Calculated properties

PET-OMAD-S (machine-learned potential) run on HgMgTe3Zn (P3m1, no. 156) finished: bulk modulus = 40 GPa
PBE run on CaLi (Pm-3m, no. 221) finished: volume = 31.3 Å³/atom
PBEsol run on fergusonite LaNbO4 finished: bulk modulus = 129 GPa [experiment: bulk modulus = 111 GPa (high-pressure study to 3.3 GPa)]
PBE+U run on OZn finished: volume = 12.4 Å³/atom [experiment: volume = 11.80 Å³/atom (diffraction)]
MS2 run on beta-Li3Sb finished: calculated smallest direct gap = 2.929 eV [experiment: Li3Sb (Fm-3m): smallest direct gap = 3.1 eV (film, optical)]
PBEsol run on Hf2N4TiZr (I4/mmm, no. 139) finished: lowest optical phonon at the zone centre (negative if imaginary) = 127.7 cm⁻¹, resistivity from phonons at 300 K (in the basal plane) = 18.15 μΩ cm, resistivity from phonons at 300 K (along c) = 17.25 μΩ cm, electron-phonon coupling constant λ = 0.850, electrons' mean free path at 300 K = 3.932 nm
PBEsol run on Al, at 6 GPa finished: electron-phonon coupling constant λ = 0.336, electrons' mean free path at 300 K = 28.89 nm [experiment: Al (Fm-3m) at ambient pressure: electron–phonon coupling constant = 0.38 (by McMillan's formula, inverted McMillan formula from Tc and the Debye temperature)]
PBE run on AlBP2 (P-4m2, no. 115), -2.25% biaxial strain in the (110) plane, other dimensions held finished: calculated smallest direct gap = 0.549 eV
PBEsol run on C3NbW2 (P-6m2, no. 187) finished: density of states within about 0.2 eV of the Fermi level = 0.359 states/eV per atom, shear modulus (Hill average) = 223.5 GPa, Young's modulus (Hill average) = 556.3 GPa, elastic constant C11 = 620.1 GPa, elastic constant C12 = 239.1 GPa, elastic constant C13 = 168.8 GPa
r2SCAN run on B3 BeS, +1.6% uniaxial strain along [111] finished: hole mass (harmonic mean over directions) = 0.477 m_e, energy relative to the unstrained cell = 2.224 meV/atom, uniaxial stress, positive in tension = 3.101 GPa
LDA run on B11 AgZr (P4/nmm, no. 129) finished: density of states within about 0.2 eV of the Fermi level = 0.562 states/eV per atom, mean Fermi velocity = 4.972 10⁵ m/s
PET-OMAD-S (machine-learned potential) run on antifluorite Na2Se, -1.5% uniaxial strain along [001] finished: energy relative to the unstrained cell = 0.664 meV/atom, uniaxial stress, positive in tension = -0.545 GPa